According to PBEsol, monoclinic Cd2 Ge3 O8 (space group C2/m) (+1.2% [100] uniaxial strain) has a mean atomic volume of 11.5 Å³/atom. At the PET-OMat-S (machine-learned potential) level, cubic Sr2NiWO6 shows a mean atomic volume of 12.8 Å³/atom. When Sr2NiWO6 (I4/m) is measured, the volume is 12.22 Å³/atom (diffraction). According to PBEsol, tetragonal Fe5 Tl1 (space group P4/mmm) has a mean atomic volume of 12.8 Å³/atom. At the PET-OMat-S (machine-learned potential) level, orthorhombic Co1 Ni1 Sc6 (space group Pmmm) (+1.2% [010] uniaxial strain) shows a mean atomic volume of 20.4 Å³/atom. According to SevenNet-l3i5 (machine-learned potential), Mn6SiGeC2 (space group I-42m) (+1% biaxial strain in the (001) plane) has a mean atomic volume of 11.2 Å³/atom. At the PET-OMat-S (machine-learned potential) level, Cr2MoVN4 (space group P-6m2) (P-6m2 order with 18% unlike pairs) shows a mean atomic volume of 8.9 Å³/atom. According to SG4, orthorhombic Cu3 Ir1 Ta4 (space group Pmmm) (+0.75% [010] uniaxial strain) has a mean atomic volume of 14.9 Å³/atom. At the r2SCAN level, orthorhombic Co2 Fe1 Mn1 Ni4 (space group Pmm2) (-4.5% biaxial strain parallel to (001)) shows a mean atomic volume of 10.7 Å³/atom. At the MACE-MPA-0 (machine-learned potential) level, tetragonal Al5 Ir1 Ti4 (space group P4/mmm) shows a mean atomic volume of 15.7 Å³/atom. According to SevenNet-0 (machine-learned potential), tetragonal Au1 Li1 Ti1 (space group I4mm) (remark: not the ground state) has a mean atomic volume of 15.8 Å³/atom. At the SevenNet-l3i5 (machine-learned potential) level, wolframite-type NiMoO4 (space group P2/c) shows a mean atomic volume of 11.1 Å³/atom. According to r2SCAN, orthorhombic Ca1 F5 Fe1 (space group Immm) has a mean atomic volume of 14.8 Å³/atom. As measured, Ca1 F5 Fe1 (P21/c) has a volume of 14.11 Å³/atom (diffraction). According to r2SCAN, tetragonal C1 Ge1 Si1 (space group I-4m2) has a mean atomic volume of 14.0 Å³/atom. According to HSE06, triclinic Br1 Cu2 Ga4 I1 S6 (space group P1) (at 1.5 gigapascals) has a mean atomic volume of 21.7 Å³/atom. According to PET-OMat-S+D3(BJ) (machine-learned potential), orthorhombic Cl2 Hg1 (space group Pnma) (+4.5% biaxial strain parallel to (100)) has a mean atomic volume of 29.4 Å³/atom. Experimentally, unstrained Cl2 Hg1 (Pnma) has a volume of 27.37 Å³/atom (diffraction). At the r2SCAN+SOC level, tetragonal Ba1 P1 Ru2 Si1 (space group I4mm) (-2% [001] uniaxial strain) shows a mean atomic volume of 19.9 Å³/atom. According to r2SCAN, gaspéite (NiCO3) (+1% [1-100] uniaxial strain) (remark: not the ground state) has a mean atomic volume of 8.9 Å³/atom. Measurements on unstrained NiCO3 (R-3c) find a volume of 9.05 Å³/atom (diffraction). At the HSE06+D3 level, trigonal Ga2 Mg2 S5 (space group P-3m1) (+2% biaxial strain parallel to (0001)) shows a mean atomic volume of 20.7 Å³/atom. At the PBEsol level, rhombohedral Pb2 S4 Se1 Zn3 (space group R3m) shows a mean atomic volume of 24.6 Å³/atom. At the r2SCAN level, Mn2Fe2PtNi3 (space group C2/m) shows a mean atomic volume of 12.4 Å³/atom. At the MACE-MPA-0 (machine-learned potential) level, trigonal Al3 O14 Sb1 Si2 Sr3 (space group P321) (-0.75% biaxial strain parallel to (0001)) shows a mean atomic volume of 13.0 Å³/atom. According to MACE-MPA-0 (machine-learned potential), tetragonal Mn1 Pd3 Pt4 (space group I4/mmm) has a mean atomic volume of 15.3 Å³/atom. At the PET-MAD-S 1.6 (machine-learned potential) level, monoclinic As1 Ga2 In2 Sb3 (space group Pm) shows a mean atomic volume of 30.3 Å³/atom. At the PBEsol level, monoclinic Ir4 Ni1 (space group C2/m) (at 8 gigapascals) shows a mean atomic volume of 13.2 Å³/atom.